We ran r²SCAN+rVV10 on Nb3TeI7 [R3m] and found that its E_form is -0.67 eV per atom.
We ran r²SCAN on Be4CdTe5 [I-4m2] and found that its E_form is -0.45 eV per atom.
When Sn4GeTe4Se [R3m] is calculated with r²SCANh, the E_form is -0.22 eV per atom.
We ran HSE on V2YLaO8 [I-4m2] and found that its E_form is -3.14 eV per atom.
When Sr6YGa(BO3)6 [R-3] is calculated with r²SCAN, the E_form is -3.05 eV per atom.
When CoSO4 (Cmcm) is measured, the formation enthalpy is -888 kJ/mol (powder, 298.15 K, calorimetry). We ran r²SCAN+U on alpha-cobalt sulphate and found that its E_form is -1.55 eV per atom.
We ran r²SCAN+rVV10 on Al3GaAs4 [P-43m] and found that its E_form is -0.56 eV per atom.
When SnZrO4 [P2/c] is calculated with r²SCANh, the E_form is -2.78 eV per atom.
When TaHoC2 [R-3m] is calculated with r²SCAN, the E_form is -0.69 eV per atom.
We ran r²SCAN+rVV10 on Ta2Ca4O9 [P-3c1] and found that its E_form is -3.37 eV per atom.
We ran r²SCAN on sulvanite-type copper tantalum telluride and found that its E_form is -0.33 eV per atom.
In experiments on CaO (Fm-3m), the formation enthalpy is -634.92 kJ/mol (lime, 298.15 K). When CaO (calcia) is calculated with r²SCAN, the E_form is -3.23 eV per atom.
We ran r²SCAN on RuCsSe2 [C2/c] (treated as non-magnetic) and found that its E_form is -0.71 eV per atom.
When Pd2SbPo [P-6m2] is calculated with r²SCAN+rVV10, the E_form is -0.34 eV per atom.
We ran r²SCAN on In2Ca [P6_3/mmc] and found that its E_form is -0.59 eV per atom.
Experiment gives PbS (Fm-3m) a formation enthalpy of -100 kJ/mol (298 K). We ran rev-vdW-DF2 on galena (lead sulphide) and found that its E_form is -0.60 eV per atom.
When Bi2Sr3O [Cmcm] is calculated with r²SCAN, the E_form is -1.64 eV per atom.
When Ca2GeO4 [Cmcm] is calculated with r²SCAN0, the E_form is -2.76 eV per atom.
When ZrRu (Pm-3m) is measured, the formation enthalpy is -137 kJ/mol (calorimetry). When B2 ZrRu [Pm-3m] is calculated with r²SCAN, the E_form is -0.72 eV per atom.
We ran r²SCAN on BaLiP [P-6m2] and found that its E_form is -1.07 eV per atom.
We ran r²SCAN+rVV10 on ZnIn2S4 [P3m1] and found that its E_form is -0.76 eV per atom.
We ran r²SCAN on CaZr(BO3)2 (calcium zirconium borate) [R-3] and found that its E_form is -3.17 eV per atom.
When GaZnAsTe [R3m] is calculated with HSE06+D3, the E_form is -0.42 eV per atom.
We ran r²SCAN on Ca3Ni4Si4 [Immm] and found that its E_form is -0.58 eV per atom.
We ran r²SCAN+rVV10 on BiCa2F [P4/nmm] and found that its E_form is -2.23 eV per atom.
We ran r²SCAN on Ca4MgPb3 [Im-3m] and found that its E_form is -0.53 eV per atom.
When Zn3Cu2Ce [P6/mmm] is calculated with r²SCAN, the E_form is -0.29 eV per atom.
When Ta3O6N [Cm] is calculated with r²SCAN+rVV10, the E_form is -2.83 eV per atom.
We ran r²SCAN+rVV10 on TcMoHf [Cmcm] and found that its E_form is -0.37 eV per atom.
We ran r²SCAN+U on NiGdO2 [C2/m] and found that its E_form is -2.39 eV per atom.
We ran r²SCAN on WBiSbO6 [C2] (treated as non-magnetic) and found that its E_form is -1.82 eV per atom.
When Ti2AlO5 [Cmcm] is calculated with HSEsol, the E_form is -3.22 eV per atom.